Simulation summary

- Ta2WC3 (No. 12): PBEsol length of lattice vector a 13.57 Å, b 3.120 Å, lattice parameter c 6.222 Å, calculated density 15.05 g/cm3, mean nearest-neighbour distance 2.194 Å, interaxial angle β in the conventional cell 103.1 degrees
- TaVF (No. 8), +3% biaxial (001) strain at constant perpendicular cell length: LDA mean density of states in a window of roughly ±0.2 eV centred on EF 0.664 states/eV per atom, Fermi velocity averaged over the Fermi surface 3.185 10⁵ m/s, mean in-plane stress σ∥ (positive = tensile) 9.023 GPa
- ScYOsMg (No. 216): PBEsol mean density of states in a window of roughly ±0.2 eV centred on EF 0.678 states/eV per atom, Fermi velocity averaged over the Fermi surface 3.996 10⁵ m/s
- Fe3GaC (No. 221), non-spin-polarized: r2SCAN (remark: doubtful) mean density of states in a window of roughly ±0.4 eV centred on EF 1.040 states/eV per atom
- NbP (No. 109), ε_[001] = +1.5%, uniaxial: optB88-vdW calculated E_gap 0.00 eV [experiment: unstrained NbP (non-centrosymmetric tetragonal, I41md): band gap = 0 eV (metallic, no gap)]
- B4 MgSe: PBE length of lattice vector a 4.257 Å, lattice parameter c 6.863 Å, calculated density 3.184 g/cm3, mean nearest-neighbour distance 2.595 Å [experiment: a = 4.145, c = 6.723 Å (hexagonal); MgSe (cubic): density = 4.2 g/cm³]
- Pt2NiCu3 (P-3m1), -1% biaxial strain in the (0001) plane: PBEsol mean density of states in a window of roughly ±0.2 eV centred on EF 0.819 states/eV per atom, spin polarization near the Fermi level -51.12 %, maximum atom-resolved spin moment 0.709 μB
- Sn3PbGe4Si4 (No. 8), ε_[010] = -0.5%, uniaxial: GFN1-xTB (tight binding) mean atomic volume 26.5 Å3/atom
- W2NbCrN4 (No. 156): PET-OMat-S (machine-learned potential) mean atomic volume 10.1 Å3/atom
- Eu3RhZn10 (No. 47): PBE+U mean atomic volume 21.5 Å3/atom
- tetragonal NaNbO3 (No. 127), +0.5% (100) biaxial strain: PBEsol lattice parameter c 3.973 Å, calculated density 4.560 g/cm3, mean nearest-neighbour distance 2.086 Å, shortest Nb–neighbor distance in the first coordination shell 1.977 Å, maximum distance from Nb to its first-shell neighbors 1.986 Å, out-of-plane strain normal to (100) -0.325 % [experiment: unstrained NaNbO3 (orthorhombic, Pbcm): density = 4.55 g/cm³; unstrained NaNbO3 (phase II, tetragonal, P4/mbm): a = 5.564, c = 3.943 Å (873 K)]
- Cu7Zn (No. 10), +1.6% (001) biaxial strain: PW91 calculated E_gap 0.00 eV